Calculated properties

Task: estimate the HSE06 result for Zn₂VN₃ (space group Cmc2₁).
Answer: calculated band gap 2.34 eV
As measured, Zn2VN3 (alloy, P63mc) has a band gap of 2.15 eV (film, optical transmittance edge).

Task: estimate the HSE06 result for Bi₂S₃ (space group Pnma).
Answer: calculated band gap 1.87 eV
When Bi2S3 (orthorhombic, Pnma) is measured, the band gap is 1.3 eV.

Task: estimate the r2SCAN result for Hf₂NbSb (space group I4̄).
Answer: calculated band gap 0.00 eV

Q: What does HSE06 give for orthorhombic perovskite NdScO₃ (remark: 4f levels left out)?
A: The calculated band gap is 6.15 eV.
As measured, NdScO3 (Pnma) has a band gap of 5.52 eV (film, ellipsometry).

Task: estimate the HSE06 result for Mg₄ZnTe₅ (space group R3m).
Answer: calculated band gap 2.50 eV

Task: estimate the HSE06 result for IOF3 (space group P212121).
Answer: calculated band gap 4.85 eV

Q: What does HSE06 give for Li₂BeSe₂ (space group P4̄m2)?
A: The calculated band gap is 3.08 eV.

Q: What does r2SCAN give for YbCu₂ (space group Imma)?
A: The calculated band gap is 0.00 eV.

Task: estimate the r2SCAN result for B4P4N4Se3 (space group C2/m).
Answer: calculated band gap 2.16 eV

Q: What does r2SCAN give for LiTaN₂ (space group I4₁/amd)?
A: The calculated band gap is 0.34 eV.

Q: What does r2SCAN give for Pr₃Nb₂N₆ (space group I4/mmm) (remark: 4f levels left out)?
A: The calculated band gap is 0.00 eV.

Task: estimate the r2SCAN result for orthorhombic Y₃Ge₅.
Answer: calculated band gap 0.00 eV

Task: estimate the r2SCAN result for NaCa₂Cu₃Sb₃ (space group Pnma).
Answer: calculated band gap 0.00 eV

Task: estimate the r2SCAN result for K₂Cd₃Tl (space group R3̄m).
Answer: calculated band gap 0.00 eV

Task: estimate the r2SCAN result for NiSi₂P₃ (space group Cc).
Answer: calculated band gap 0.00 eV

Task: estimate the r2SCAN+rVV10 result for CsRbBr5Cl (space group Pmn21).
Answer: calculated band gap 2.50 eV